PBE run on Ag2 Co1 Cu5 [P3m1], under uniaxial strain of -0.75% in the [1-100] direction finished: average lateral strain = 0.254 %
LDA run on Co3Pt3Al2 [Fmmm], no spin (remark: doubtful: it includes the strain energy of another functional's geometry) finished: energy relative to the ferromagnetically initialized state = 17.30 meV per Co atom
HSE06 run on Cs1 Ge1 I6 Rb1 [F-43m], at the lattice parameters of CsRbSnI6 finished: computed bandgap energy = 0.26 eV
PBE run on Ge1 O6 Ti2 [C222] finished: density = 2.536 g/cm3, average distance from each atom to its closest neighbor = 1.784 Å, a = 5.703 Å, b = 9.759 Å, lattice constant c = 6.221 Å
BLYP run on cubic perovskite YAlO3 [Pm-3m] finished: electron band mass = 0.49 mₑ
r2SCAN run on Ca1 Li1 Pb1 [P-6m2] finished: density = 5.454 g/cm3, average distance from each atom to its closest neighbor = 3.006 Å, a = 4.945 Å, lattice constant c = 10.97 Å, average Pb-site bond length (3 nearest neighbors) = 2.882 Å [lab value: a = 4.933, c = 10.99 Å (293 K, diffraction)]
PBEsol run on In1 Li1 [R-3m] finished: atomic volume = 20.7 A^3/atom [lab value: In1 Li1 (Fd-3m): volume = 19.53 Å³/atom (diffraction)]
r2SCAN run on Hf1 Pd1 S4 [P2/m] finished: computed Eg^dir = 0.690 eV
PBEsol run on Hf1 O6 Pb2 Ta1 [P4/mmm], -0.5% (001) biaxial strain finished: computed bandgap energy = 0.00 eV
MACE-MPA-0+D3(BJ) (machine-learned potential) run on Sr2ZrTiO6 [P4/mmm] finished: formation energy = -3.39 eV atom⁻¹
PBEsol run on Mo1 O6 W1 [Pmm2], uniaxial ε_[001] = +1.5%, ε⊥ = 0 finished: average distance from each atom to its closest neighbor = 1.816 Å, shortest W–neighbor distance in the first coordination shell = 1.760 Å, d_max from W to its first coordination shell = 1.902 Å
revPBE run on Al1 Ga3 In1 N8 Y3 [Pm], under uniaxial strain of +3% in the [001] direction finished: computed bandgap energy = 1.16 eV